Simulation summary

Formula, Space group, Case, Method, Result, measured
BN, P-6m2, "sheet, 1 layer", LDA, calculated smallest direct gap 4.575 eV, "BN (hexagonal (layered), P63/mmc): smallest direct gap 6.42 eV (film, 300 K, photocurrent excitation spectroscopy)"
Cu2AgPt, "Pmm2, orthorhombic", "Mn replacing Cu (MnCu) (next to 2 Ag, 6 Cu and 4 Pt), dopant: Mn, 12.5%", WC, density of states within about 0.4 eV of the Fermi level 0.362 states/eV per atom; spin polarisation near the Fermi level 5.69 %; net spin moment of the cell 4.359 μB; largest spin moment on one atom 3.777 μB, -